First-principles data

## HfNi3Ge2 in P63/mmc
HSE results
computed band gap: 0.00 eV

## HfV2WN2 in P4mm, (110) surface, 6.5 Å film
GGA-PBEsol results
computed band gap: 0.00 eV

## monoclinic Zn2Be2Te3S in No. 8
DD-RSH-CAM results
computed band gap: 2.15 eV

## tetragonal CuBaSF in No. 129
r2SCAN+D4+SOC results
computed band gap: 1.89 eV
experimental value: band gap 3.2 eV (P4/nmm, 298 K, bulk, undoped)

## Lu2ZrO5, (001) film, about 11 Å thick (on the ordered crystal's own axes)
r²SCAN results
computed band gap: 3.63 eV

## tetragonal CuZr4Mg in No. 123
HISS results
computed band gap: 0.00 eV

## orthorhombic Au2RbPSe4 in No. 23, (010) surface, 8.0-Å-thick slab
HISS results
computed band gap: 3.29 eV

## AgHf, film, in (001) orientation,, thickness ~13 Å, Ti replacing the outermost Hf atoms
v2-sregTM results
computed band gap: 0.00 eV

## orthorhombic Mo3W2V3 in No. 71, (100) surface, 6.1-Å-thick slab
HSE results
computed band gap: 0.00 eV

## rhombohedral RhCoF6 in No. 148, (11-20) surface, 9.9-Å-thick slab
HSE results
computed band gap: 1.45 eV

## monoclinic HfIn2Se3 in No. 11
HSE results
computed band gap: 0.50 eV

## Mg2Cd3STe4 in Imm2, (100) surface, 6.7 Å film
HSEsol results
computed band gap: 2.70 eV

## tetragonal TaO2 in No. 88, (110) surface, 6.8-Å-thick slab
r²SCAN results
computed band gap: 0.67 eV
experimental value: TaO2 (P42/mnm): band gap 0.3 eV (film, spectroscopic ellipsometry)

## orthorhombic CuAg2 in No. 69, (110) surface, 7.6-Å-thick slab
BEEF-vdW results
computed band gap: 0.00 eV

## 1T-NbS2
optPBE-vdW results
computed band gap: 0.00 eV
experimental value: NbS2 (P63/mmc): band gap 0 eV (a metal, no gap)

## orthorhombic VMgO3 in No. 63, (110) surface, 9.3-Å-thick slab
HSE results
computed band gap: 3.55 eV

## monoclinic LiSbS in No. 11, (100) surface, 8.8-Å-thick slab
HSE results
computed band gap: 1.08 eV

## GaCoGe, film, in (110) orientation,, about 10 Å thick, orientation given in the ordered crystal's axes, with manganese in place of the outermost cobalt
AM05 results
computed band gap: 0.00 eV

## orthorhombic RhAg5Ir8 in No. 38
r²SCAN results
computed band gap: 0.00 eV

## monoclinic ZnSr2O3 in No. 15, (001) surface, 17.7-Å-thick slab
HSE12s results
computed band gap: 3.78 eV

## trigonal PdRh2 in No. 164, (0001) surface, 13.2-Å-thick slab
HISS+SOC results
computed band gap: 0.00 eV

## hexagonal Cu3Si in No. 194, (0001) surface, 10.2-Å-thick slab
r²SCAN results
computed band gap: 0.00 eV

## orthorhombic VTiZrN4 in No. 36
HSE results
computed band gap: 0.00 eV

## monoclinic LaRb3Cl6 in No. 12, (010) surface, 12.0-Å-thick slab
HSE results
computed band gap: 5.88 eV

## orthorhombic Mg4SiGeO8 in No. 26
PBE0 results
computed band gap: 6.70 eV

## orthorhombic Zn5Pd in No. 65, (010) surface, 5.8-Å-thick slab
r2SCAN+SOC results
computed band gap: 0.00 eV

## LaNiCu2 in P-1, (001) surface, 12.0 Å film
HSEsol results
computed band gap: 0.00 eV

## BaIrGa2 in P63/mmc, (10-10) surface, 7.4 Å film
GGA-PBEsol results
computed band gap: 0.00 eV

## tetragonal CuBO2 in No. 122, (110) surface, 9.1-Å-thick slab
HISS results
computed band gap: 4.16 eV

## Co4AgAl5 in P4/mmm
GGA-PBEsol results
computed band gap: 0.00 eV

## tetragonal CuTiGeSi in No. 129
r²SCAN results
computed band gap: 0.00 eV

## orthorhombic AlCoRuZr in No. 44
HISS results
computed band gap: 1.00 eV